| crystal | space group | system | functional | remark | result | measured |
|---|---|---|---|---|---|---|
| scheelite-type ZrGeO4 | - | - | PET-OMAD-S (machine-learned potential) | - | incompressibility 218 GPa | bulk modulus 238 GPa (high-pressure angle-dispersive powder X-ray diffraction) |
| FeGeF6 | R-3, #148 | - | PET-OMat-S (machine-learned potential) | - | cell volume per atom 13.3 Å³ per atom | - |
| PdNO2Br6 | Cmmm, #65 | at 1.5 GPa | DFT-PBEsol | - | DOS within ~0.2 eV of EF 0.784 states/eV per atom | - |
| Fr2Mn2BrCl5 | Amm2, #38 | - | MVS | not the ground state | maximum spin magnetic moment on a single atom 4.544 μ_B | - |